1. Cu6Ni5 (C2/m): WC DOS within ~0.4 eV of EF 1.242 states/eV per atom
2. CaO4Cl2 (Ccce), sheet, 2 layers: r²SCAN+D4 valence band maximum below the vacuum level 4.87 eV
3. Ag3PS4 (Pmn21), Ta substituting for Ag (site 1 of 2), 1 in 12: DD-PBE0 calculated widest band gap in the vicinity of the Fermi level 1.436 eV, calculated HOMO-LUMO energy gap ΔEHL 1.436 eV; vs experiment: undoped Ag3PS4 (Pmn21): band gap = 2.43 eV (powder, diffuse reflectance)
4. Pd7SnTe8 (Cm), dopants far apart: r²SCAN+SOC (remark: doubtful: it includes the strain energy of another functional's geometry) pair binding energy (negative = bound) 0.037 eV
5. Sc2Ni2In, (100) film, about 7 Å thick (on the ordered crystal's own axes): r²SCAN workfunction 3.38 eV
6. WIr2Ga, (110) film, about 10 Å thick, with Sn for the outermost Ga: r²SCAN workfunction 4.46 eV
7. stannite Cu2HgSiTe4 (I-42m), Cd_Cu, 1 of 8 replaced: r²SCAN calculated widest band gap in the vicinity of the Fermi level 0.205 eV, calculated HOMO-LUMO energy gap ΔEHL 0.000 eV
8. F5FrMnRb (Pmmm), Fe_Mn, 1 of 4 replaced: r²SCAN total spin moment per cell 1 μB, highest spin moment of any atom 4.127 μB
9. YPdGe2 (Cmcm), (001) surface, 8.5 Å film: mBEEF workfunction 4.10 eV
10. cobalt tellurite (CoTeO3) (Pnma): HSE06 (remark: not the ground state) magnetic moment 0.60 μB/atom
11. ordered NbAs0.375P0.625 (Cmm2): r²SCAN DOS within ~0.4 eV of EF 0.245 states/eV per atom
12. ClErH (R-3m): HSE06+D3(BJ) DOS within ~0.2 eV of EF 0.141 states/eV per atom, spin polarization near the Fermi level 23.39 %, highest spin moment of any atom 2.968 μB